Calculated properties

DFT-LDA predicts that orthorhombic B$_{4}$PAs$_{2}$Sb in Pmm2, #25 ((100) in-plane biaxial strain of -0.5%) has a calculated E$_{g}$ (direct) of 0.653 eV.

In experiments on Sc2S3 (Fddd), the band gap is 2.78 eV. HSE06 hybrid DFT gives monoclinic scandium(III) sulfide in C2/c, #15 a calculated E$_{g}$ (direct) of 2.096 eV.

Measurements on unstrained BeGeN2 (Pmc21) find a band gap of 4.9 eV (powder, diffuse reflectance). DSH predicts that tetragonal BeGeN$_{2}$ in I$\bar{4}$2d, #122 ((100) in-plane biaxial strain of -0.8%) has a calculated E$_{g}$ (direct) of 5.052 eV.

vdW-DF3-opt2 gives triclinic Na$_{4}$H$_{4}$TeS$_{3}$ in P1, #1 a calculated E$_{g}$ (direct) of 1.050 eV.

LAK gives In2AlAsSb2 in I-4m2 a calculated E$_{g}$ (direct) of 0.728 eV.

As measured, TiO2 (Pbca) has a band gap of 3.23 eV (brookite). r²SCAN+SOC predicts that brookite (titanium dioxide) has a calculated E$_{g}$ (direct) of 2.738 eV.

When unstrained BaHfN2 (P4/nmm) is measured, the smallest direct gap is 2.18 eV (298 K, diffuse reflectance). mBEEF predicts that BaHfN2 in I-42d (on the lattice of BaTiN2) has a calculated E$_{g}$ (direct) of 3.019 eV.

Experimentally, unstrained HfO2 (monoclinic, P21/c) has a smallest direct gap of 5.61 eV (powder, 300 K, diffuse reflectance). r2SCAN meta-GGA predicts that tetragonal hafnium oxide in P4$_{2}$/nmc, #137 (+1.5% strain applied along the [001] axis) has a calculated E$_{g}$ (direct) of 5.375 eV.